Computed values

## PrAlO3 (space group R-3c, No. 167)
HSE06 results
remark: 4f levels left out
theoretical bandgap: 5.6 eV

## YInO3 (space group P63cm)
B3LYP results
theoretical bandgap: 3.8 eV
lab value: band gap = 3.8 eV (powder, diffuse reflectance edge)

## RbSb (space group P212121, No. 19)
r2SCANh results
theoretical bandgap: 1.2 eV
lab value: band gap = 0.88 eV

## rock-salt EuSe (space group Fm-3m)
B3LYP results
theoretical bandgap: 1.5 eV
lab value: band gap = 1.8 eV (NaCl structure, 4f7 to 4f6(5d6s) gap)